First-principles data

crystal & space group & case & theory & calculated VBM–CBM gap [eV] & measured \\
\hline
B2CoFe2 & P4/mbm, tetragonal & - & r²SCAN & 0.0 & - \\
BiRuTe & P21/c & - & HSE06 & 0.8 & - \\
BCa3N3 & P4/mmm, tetragonal & - & GW (G0W0 from r²SCAN) & 1.7 & - \\
Ga26N27V & Fm-3m, cubic & - & r²SCANh & 1.6 & - \\
Ge2Sb2Se5 & P2_1/m, monoclinic & - & HSE06 & 0.5 & - \\
Ag8Ga7BO16 & C2/m & - & DD-r²SCANH with spin-orbit coupling & 2.4 & - \\
wurtzite InP & - & - & HSE06 & 1.4 & InP (P63mc): band gap 1.42 eV (nanostructure, 300 K, photoluminescence) \\
Tl2Ca3Cl8 & C2/m & - & HSE06 & 5.7 & - \\
Ca3MgSe4 & Cmmm & - & HSE06 & 3.1 & - \\
CoLa3O7 & Cmcm, orthorhombic & - & HSE06 & 0.4 & - \\
FeGaMgO4 & Imma, orthorhombic & - & HSE06 & 3.6 & - \\
Y8Sc7SbO24 & P-1 & - & r²SCAN0 & 4.3 & - \\
AsBrPt & P4_2/mmc, tetragonal & - & HSE06 & 0.0 & - \\
GdHfN2 & R-3m, rhombohedral & - & r²SCAN & 0.0 & - \\
Bi7Ru16AsO48 & Cm & - & HSE06 & 0.7 & - \\
Bi2LaPd & P4/nmm, tetragonal & - & r²SCAN+rVV10 & 0.0 & - \\
GeIn2N4Zn & Pc, monoclinic & - & HSE06 & 1.7 & - \\
InSbSe & Pbam, orthorhombic & - & r²SCANh & 1.5 & - \\
As32Hg8Mg7Si17 & I-4, tetragonal & no spin & r²SCANh & 0.3 & - \\
Sr16Cu7WO28 & P1 & - & r²SCAN+U & 0.2 & - \\
paramontroseite O2V & - & - & HSE06 & 2.4 & O2V (monoclinic): band gap 0.7 eV (semiconducting phase below 68 C) \\
AgAlSnTe4 & I-4 & - & DD-r²SCANH with spin-orbit coupling & 1.0 & - \\
ZnAs2 & P43212 & - & HSE06 & 1.7 & ZnAs2 (P21/c): band gap 0.9 eV (298 K) \\
SbTe2Tl & R-3m, rhombohedral & - & HSE06 & 0.5 & - \\
BaGd2O5Zn & Pnma, orthorhombic & - & HSE06 & 4.6 & - \\
Cd4ZnS5 & I-4 & - & G0W0 with spin-orbit coupling & 2.5 & - \\
GeKNO & Pca2_1, orthorhombic & - & r²SCAN & 3.4 & - \\
In2Se4Te & I4/m, tetragonal & - & r²SCAN+rVV10 & 1.6 & - \\
GeNZr3 & Cmcm, orthorhombic & - & HSE06 & 0.0 & - \\
GeSi2O6 & C2 & - & PBE0 & 7.6 & - \\
BGa7N8 & Cm, monoclinic & - & G0W0 with spin-orbit coupling & 3.7 & - \\
Bi4CaO9 & P2/c, monoclinic & - & HSE06 & 2.2 & - \\